Computed values

r2SCAN meta-GGA gives Hf₂Ga₃ (111) (#43) (terminated by Hf over Ga) a work function φ of 4.00 eV.
r2SCAN meta-GGA gives the (103) surface of LaPt2In7 (I4/mmm) (ending in La over In) a work function φ of 3.09 eV.
r2SCAN meta-GGA predicts that FeTa₃S₆ (101̄1) (#182) (terminated by S over Ta, S, S, Ta, S, S, Ta, S and Fe) has a work function φ of 4.61 eV.
r2SCAN meta-GGA predicts that Sc₆MgIn (101) (#123) (terminated by half a layer of ScMg over 2 Sc) has a work function φ of 3.08 eV.
r2SCAN meta-GGA predicts that the (013) surface of V3O5F (Pmn21) (ending in 2 O over O) has a work function φ of 5.29 eV.
r2SCAN meta-GGA gives SrCaPd₂Zn (011) (#44) (terminated by Ca over Pd) a work function φ of 3.02 eV.
r2SCAN meta-GGA gives SrAg₂Si₂ (101) (#139) (terminated by Ag over Si) a work function φ of 4.69 eV.
r2SCAN meta-GGA gives HfRh₃B (111) (#221) (terminated by HfRh₃ over B) a work function φ of 5.10 eV.
r2SCAN meta-GGA gives tetragonal BaNi₂As₂ (103) (terminated by Ni over As) a work function φ of 3.57 eV.
In the lab, SrIrO3 (orthorhombic perovskite, Pnma) shows a work function of 5.3 eV (film, XPS secondary electron cut-off). r2SCAN meta-GGA predicts that 6H-SrIrO₃ (001) (terminated by half a layer of Ir over O) has a work function φ of 4.49 eV.
r2SCAN meta-GGA predicts that Fe₆GaSi (101) (#123) (terminated by half a layer of Fe over 2 Fe, 2 Fe and GaSi) has a work function φ of 4.08 eV.
r2SCAN+rVV10 predicts that La₆SiSe₃S₂ (001) (#12) (terminated by half a layer of Se over La, S, La, Se and La) has a work function φ of 3.16 eV.
r2SCAN meta-GGA predicts that Zr₃Si (100) (#86) (terminated by Zr over Si and Zr) has a work function φ of 3.49 eV.
When ZrC (Fm-3m) is measured, the work function is 3.8 eV. r2SCAN meta-GGA gives cubic ZrC (110) (terminated by ZrC over ZrC) a work function φ of 3.36 eV.
r2SCAN meta-GGA gives the (001) surface of Zr2Pd3Cu (P4mm) (ending in Pd over Zr) a work function φ of 4.81 eV.
r2SCAN meta-GGA predicts that YRh₄Si₂ (100) (#62) (terminated by Rh over Y) has a work function φ of 3.49 eV.